Computed values

At the DFT-r2SCAN level, PtCaGe in P31m shows a lattice parameter a of 7.078 Å and a unit-cell edge length c of 4.037 Å.
According to PET-OMat-S (machine-learned potential), GaAg₃Au₃ in P6₃/m has a formation energy of -0.1 eV per atom.
According to DFT-PBEsol, Sr2MnGe2OS6 in P-421m (remark: not the ground state) has a computed max. energy gap near E_F of 0.895 eV and a computed energy separation between the highest filled and lowest empty states of 0.895 eV. Experiment gives it a band gap of 3.51 eV (optical).
At the DFT-r2SCAN level, NiZr₂AsP in P6₃/mmc shows a density of electronic states g(E) within roughly 0.2 eV on either side of the Fermi level of 0.190 states/eV per atom.
According to DFT-PBEsol, a (010)-oriented La₂LiO₃H surface in Immm (9.3 Å film) has a computed minimum direct energy gap of 1.749 eV.
According to DFT-PBEsol, Zn₆AuPd₃Ni₂ in I4mm has an atomic volume of 13 Å³/atom.
According to SevenNet-0 (machine-learned potential), TiRu3RhAl3 in P4mm (remark: without LO-TO splitting) has a maximum zone-center phonon frequency (no LO-TO splitting) of 355 cm-1.
At the DFT-r2SCAN level, a Pt_Ir center (site 2 of 2) in Ir₂Mo in Pnma (1 in 16) shows a substitutional energy of 0.2 eV.